DFT results

Within DFT (r2SCAN), ordered IrRh$_2$Al$_{1.5}$Ga$_{1.5}$ (Pmmm) (periodic 2/2 multilayer) is found to have an Al–neighbour distance averaged over the 8 closest atoms of 2.588 Å.
the Cu-Ti-In compound Cu$_6$TiIn (P2$_1$/m) (periodic 2/2 multilayer) was studied in DFT (r2SCAN), where its ρ equals 8.566 g/cc, its nearest-neighbor distance averaged over all atoms equals 2.552 Å, its a equals 4.564 Å, its cell parameter along the b axis equals 4.324 Å, its c-axis length equals 10.68 Å and its conventional unit cell angle β equals 90.32 deg.
Within DFT (r2SCAN), InGaBiAs (indium gallium bismuth arsenide) (Pmm2) (periodic 1/1 multilayer) is found to have a cell volume per atom of 30.1 A^3/atom.
TaNbMo6 (P4/mmm) (2 + 2 superlattice) was studied in DFT (r2SCAN), where its ρ equals 10.90 g/cc, its nearest-neighbor distance averaged over all atoms equals 2.757 Å, its a equals 4.505 Å, its c-axis length equals 12.75 Å, its Nb–neighbour distance averaged over the 8 closest atoms equals 2.758 Å and its Ta–neighbour distance averaged over the 8 closest atoms equals 2.760 Å.
the La-Ce-Pt compound LaCePt$_8$ (P4/mmm) (periodic 1/1 multilayer) was studied in SevenNet-l3i5 (machine-learned potential), where its G$_{VRH}$ equals 29.51 GPa, its Young's modulus (Voigt–Reuss–Hill average) equals 83.54 GPa, its polycrystalline Poisson's ratio ν (Hill average) equals 0.415, its aggregate compressional wave velocity V$_P$ equals 3.600 km s⁻¹, its speed of sound (shear waves, polycrystal) equals 1.369 km s⁻¹ and its Debye characteristic temperature from elastic data equals 172.1 K.
Within DFT (r2SCAN), TiVB$_2$ (titanium vanadium boride) (C2/m) (periodic 4/4 multilayer) is found to have an electronic DOS in a window of about ±0.4 eV centered on the Fermi energy of 0.427 states/eV per atom.
ordered Cd$_{0.5}$Hg$_{0.5}$CN$_2$ (R$\bar{3}$m) (periodic 2/2 multilayer) was studied in MS-PBEl, where its reciprocal of the direction-averaged inverse hole effective mass equals 1.126 m_e.
Within hybrid DFT (HSE06), Ti2Cu5Ni5 (Pmma) (2 + 2 superlattice) is found to have a calculated E$_g$ of 0.00 eV.
Within hybrid DFT (HSE06), PbSeS (P2/m) (periodic 1/1 multilayer) is found to have a ρ of 5.857 g/cc, a nearest-neighbor distance averaged over all atoms of 2.480 Å, an a of 5.537 Å, a cell parameter along the b axis of 4.524 Å, a c-axis length of 7.219 Å and a conventional unit cell angle β of 93.85 deg.
In experiments on WO2 (P21/c), the formation enthalpy is -589.6 kJ/mol (298 K, Kubaschewski thermochemical tables). Within DFT (r2SCAN), tungsten dioxide (WO$_2$) (Pnma) is found to have a ΔH$_f$ of -1.84 eV atom⁻¹.
CrFeIr2 (P2/m) (2 + 2 superlattice) was studied in DFT (PBEsol), where its cell volume per atom equals 12.5 A^3/atom.
the Rh-Au-Cd-In compound RhAuCd$_2$In$_2$ (P4mm) (periodic 1/1 multilayer) was studied in DFT (PBEsol), where its cell volume per atom equals 21.7 A^3/atom.
Experimentally, LaAlO3 (R-3c) has a refractive index of 2 (single crystal, at 611 nm). Within DFT (r2SCAN), cubic LAO (Pm$\bar{3}$m) is found to have a strong optical absorption onset E$_{onset}$ at 10 μm⁻¹ of 5.189 eV, a 589 nm reflectivity of 13.02 %, a refractive index at 589 nm of 2.129, an extinction coefficient at 589 nm of 0.000, a refractive index at 193 nm of 2.175 and an extinction coefficient at 193 nm of 0.806.
ordered Al$_{0.5}$Ga$_{0.5}$N (P3m1) (periodic 1/1 multilayer) was studied in r2SCAN+D4, where its cell volume per atom equals 10.8 A^3/atom.
1T-hafnium disulphide was studied in PET-MAD-S 1.6+D3(BJ) (machine-learned potential), where its cell volume per atom equals 22.4 A^3/atom.
Within TASK, a two-dimensional crystal of SnZnS$_2$ (tin zinc sulfide) (bilayer, 0° twist, S at the hollow site) is found to have a calculated E$_g$ of 0.00 eV.
Ta$_2$RhAuCo$_2$Cd$_2$ (P$\bar{4}$m2) (periodic 1/1 multilayer) was studied in DFT (PBEsol), where its 589 nm reflectivity equals 55.52 %, its refractive index at 589 nm equals 4.018, its extinction coefficient at 589 nm equals 3.309, its refractive index at 193 nm equals 1.418 and its extinction coefficient at 193 nm equals 1.960.
Experiment gives CaO (Fm-3m) a formation enthalpy of -635.1 kJ/mol (cubic, 298 K). Within DFT (PBEsol), quicklime (CaO) is found to have a ΔH$_f$ of -3.07 eV atom⁻¹.
NaLiTiCrSe4 (P2) (2 + 2 superlattice) was studied in DFT (PBEsol) (remark: doubtful), where its electronic DOS in a window of about ±0.4 eV centered on the Fermi energy equals 0.452 states/eV per atom.
the Ag-Au compound AgAu (P4/nmm) (periodic 4/4 multilayer) was studied in SG4, where its calculated E$_g$ equals 0.00 eV.
Within hybrid DFT (HSE06), the Ag-Cu compound AgCu (Cmmm) is found to have a calculated E$_g$ of 0.00 eV.
In experiments on CdCN2 (R-3m), a = 3.532, c = 14.555 Å (diffraction). Within DFT (r2SCAN), cadmium cyanamide (CdCN$_2$) (R$\bar{3}$m) is found to have an a of 3.556 Å, a c-axis length of 14.59 Å, a ρ of 4.755 g/cc, a nearest-neighbor distance averaged over all atoms of 1.517 Å and a Cd–neighbour distance averaged over the 6 closest atoms of 2.378 Å.
the Zr-Ir-Ni compound Zr$_2$Ir$_3$Ni$_3$ (Pmmm) was studied in DFT (r2SCAN), where its cell volume per atom equals 14.3 A^3/atom.
cobalt distannide (CoSn$_2$) (I4/mcm) was studied in PBEsol+DMFT, where its largest long-lived d-shell local moment in the paramagnetic state equals 0.165 Bohr magnetons, its instantaneous d-shell moment (maximum over sites) equals 1.393 Bohr magnetons and its m*/m$_{band}$ equals 1.356.